Calculated properties

formula	symmetry	system	method	remark	result	measured
lead magnesium selenide (PbMg4Se5)	Imm2	-	LDA	doubtful	hole mass (harmonic mean over directions) 1.807 m_e	-
PdNiSi2	P21/m	-0.5% biaxial strain in the (001) plane	GGA-PBEsol	-	density of states within about 0.2 eV of the Fermi level 0.333 states/eV per atom; energy relative to the unstrained cell 0.501 meV/atom; mean in-plane stress, positive in tension -1.144 GPa	-
NaCl-type LaAs	-	biaxially strained by -2% in the (001) plane	MACE-MPA-0 (machine-learned potential)	-	volume 29 Å³ per atom	unstrained LaAs (Fm-3m): volume = 29.09 Å³/atom (diffraction)
ZnO	F-43m	-	PBE0	-	computed smallest direct gap 2.982 eV	band gap = 3.27 eV (zinc blende)
antiperovskite Cr3GaN	-	-	GGA-PBEsol	-	density of states within about 0.2 eV of the Fermi level 0.997 states/eV per atom	-
In2GaAlP4	Pmm2	-	HSE	-	computed smallest direct gap 2.247 eV	-
strontium ruthenium oxide (SrRuO3)	Imma	biaxially strained by +1.5% in the (001) plane	GGA-PBE	-	lattice constant a 5.651 Å; lattice constant b 7.995 Å; lattice constant c 5.589 Å; density 6.226 g/cm³; mean distance to the nearest neighbour 2.107 Å; shortest distance from Ru to its first shell of neighbours 2.008 Å	unstrained SrRuO3 (orthorhombic perovskite, Pnma): density = 6518 kg/m³
2H-ZnS	-	+2% biaxial strain in (0001), no Poisson relaxation	GGA-PBE	-	static permittivity 10	unstrained ZnS (phase not stated): static permittivity = 8.7 (polycrystal, 298 K, DC)
Pb2SSe	Pmmn	-	MACE-MPA-0 (machine-learned potential)	-	shear modulus (Hill average) 22.33 GPa; Young's modulus (Hill average) 57.77 GPa; Poisson's ratio (Hill average) 0.293; longitudinal speed of sound in a polycrystal 3.174 km/s; transverse speed of sound in a polycrystal 1.716 km/s; elastic Debye temperature 186.1 K	-
In2BAlN4	I-42m	-	vdW-DF-cx	-	computed smallest direct gap 0.812 eV	-
Rb3Bi	Fm-3m	at 2 GPa	r²SCAN	-	volume 40 Å³ per atom	-
Lu2NiAlO6	P4/mmm	at 4.5 GPa	GGA-PBE	-	density of states within about 0.2 eV of the Fermi level 0.093 states/eV per atom; spin polarisation near the Fermi level 2.09 %	-
GaB2N2P	Amm2	-	r²SCAN+rVV10	-	density 3.188 g/cm³; mean distance to the nearest neighbour 1.577 Å; lattice constant a 6.802 Å; lattice constant b 2.934 Å; lattice constant c 15.69 Å; mean distance from the Ga site to its first shell of neighbours 1.810 Å	-
MgScS2I	I-4m2	-	r²SCANh	-	computed smallest direct gap 3.238 eV	-
cubic perovskite PbTiO3	-	-	GGA-PBE	-	density 8.061 g/cm³; mean distance to the nearest neighbour 2.148 Å; lattice constant a 3.967 Å; mean distance from the Pb site to its 12 nearest neighbours 2.805 Å	a = 3.97 Å (cubic); PbTiO3 (P4mm): density = 7.9 g/cm³ (single crystal)
GeSiO4	C2221	+1% biaxial strain in the (010) plane	LDA	-	energy relative to the unstrained cell 0.395 meV/atom; mean in-plane stress, positive in tension 0.472 GPa	-
ordered In0.5Ga0.5Sb	P3m1	-	SevenNet-l3i5 (machine-learned potential)	-	volume 33 Å³ per atom	-
ordered Ge0.75Si0.25	P63mc	sheared by +4.5% between the [0001] and [1-100] axes	GGA-PBEsol	-	energy relative to the unstrained cell 6.012 meV/atom; shear stress 1.929 GPa	-
Co5Cu intermetallic	P-6m2	biaxially strained by +3% in the (0001) plane	MEAM (force field)	-	energy relative to the unstrained cell 19.52 meV/atom; mean in-plane stress, positive in tension 8.743 GPa	-
NaZnAs	P4/nmm	on the lattice of NaZnSb	HSEsol	-	computed band gap 0.7 eV	-
copper aluminum oxide (CuAlO2)	P3m1	-	r²SCAN	-	energy of formation -1.9 eV per atom	-
yttrium scandium indium nitride (YSc2InN4)	I-4m2	biaxially strained by +2.25% in the (001) plane	GGA-PBEsol	-	volume 13 Å³ per atom	-
MnFePt6 intermetallic	P4/mmm	-	GGA-PBEsol	-	volume 14 Å³ per atom	-
cobalt nickel telluride (CoNiTe2)	P-3m1	external pressure of 10 GPa	CHGNet 0.3.0 (machine-learned potential)	-	volume 17 Å³ per atom	-